Calculated properties

- monoclinic InAgPBr (space group P2/m): r²SCAN density of states within about 0.4 eV of the Fermi level 0.217 states/eV per atom
- tetragonal ZnMg2CdTe4 (space group P-42m), under uniaxial strain of +1% in the [100] direction: PBEsol computed smallest direct gap 1.455 eV
- orthorhombic GaCu3Ni3Ta (space group Pmmm), P = 4 GPa: AM05 volume 11.8 Å³/atom
- L10 CoFe (space group P4/mmm), at 7.5 GPa: r²SCAN (remark: doubtful) mean Fermi velocity 5.736 10⁵ m/s
- tetragonal TaAlSn2O6 (space group P4/mmm): LDA density 7.673 g/cm³, mean distance to the nearest neighbour 2.046 Å, lattice constant a 3.898 Å, lattice constant c 7.712 Å, mean distance from the Sn site to its 12 nearest neighbours 2.755 Å
- bcc magnesium: LDA density of states within about 0.2 eV of the Fermi level 0.406 states/eV per atom, mean Fermi velocity 11.79 10⁵ m/s, elastic constant C11 41.18 GPa, elastic constant C12 41.26 GPa, elastic constant C44 41.48 GPa
- orthorhombic MgBaOS (space group Cmcm): r²SCAN static permittivity 17.6
- Cu2O (space group Pn-3m): PBE+SOC volume 13.3 Å³/atom; vs lab value: volume 12.96 Å³/atom (diffraction)
- TaSi2C3 (space group P3m1): optB88-vdW (remark: doubtful: it includes the strain energy of another functional's geometry) energy of formation 0.55 eV/atom
- trigonal Cr7VN8 (space group P3m1): SevenNet-0 (machine-learned potential) (remark: doubtful) bulk modulus 268 GPa
- rhombohedral europium(II) carbonate (EuCO3) (space group R3m): PET-OMat-S (machine-learned potential) volume 13.5 Å³/atom
- α-silicon nitride, -1% (0001) biaxial strain: GFN1-xTB (tight binding) volume 11.3 Å³/atom; vs lab value: unstrained Si3N4 (P31c): volume 10.49 Å³/atom (diffraction)
- monoclinic Ga2InAs3 (space group Cm): PET-MAD-S 1.6+D3(BJ) (machine-learned potential) energy of formation -0.38 eV/atom
- trigonal WZrN2 (space group P-3m1): revTPSS density of states within about 0.2 eV of the Fermi level 0.271 states/eV per atom, mean Fermi velocity 3.989 10⁵ m/s
- tetragonal CuCdCeO4 (space group I4mm), under uniaxial strain of +1.5% in the [110] direction: LDA+U density of states within about 0.2 eV of the Fermi level 0.158 states/eV per atom
- hexagonal Li2Ba (space group P6/mmm): PBE lowest optical phonon at the zone centre (negative if imaginary) 164.9 cm⁻¹
- trigonal Ga3PBiSb (space group P3m1): PBE density of states within about 0.2 eV of the Fermi level 0.093 states/eV per atom
- triclinic CHfSiO6 (space group P1): PBEsol volume 11.8 Å³/atom
- rhombohedral SnSi4CGe4 (space group R3m), P = 1 GPa: PBEsol density of states within about 0.2 eV of the Fermi level 0.133 states/eV per atom
- trigonal Ti2Si3C5 (space group P3m1), under uniaxial strain of +0.5% in the [0001] direction: PBEsol (remark: doubtful) hole mass (harmonic mean over directions) 0.858 m_e
- tetragonal InGaN2 (space group P4/mmm), P = 3 GPa: LDA computed band gap 0.00 eV; vs lab value: In0.5Ga0.5N (alloy, wurtzite, P63mc): band gap 1.75 eV (film, 295 K, optical absorption)
- rhombohedral In2Sc5N7 (space group R-3m): PET-OMat-S (machine-learned potential) elastic constant C44 94.54 GPa, Poisson's ratio (Hill average) 0.240, longitudinal speed of sound in a polycrystal 7.814 km/s, transverse speed of sound in a polycrystal 4.567 km/s, elastic Debye temperature 659.5 K
- rhombohedral AgLiCl2 (space group R-3m), under uniaxial strain of -0.8% in the [1-100] direction: PBEsol lattice constant a 3.701 Å, lattice constant c 18.52 Å, density 4.189 g/cm³, mean distance to the nearest neighbour 2.595 Å, shortest distance from Ag to its first shell of neighbours 2.715 Å, longest distance from Ag to its first shell of neighbours 2.722 Å
- monoclinic SnHfZrPb3O9 (space group Pm), under uniaxial strain of +1% in the [100] direction: PET-OMat-S (machine-learned potential) volume 14.7 Å³/atom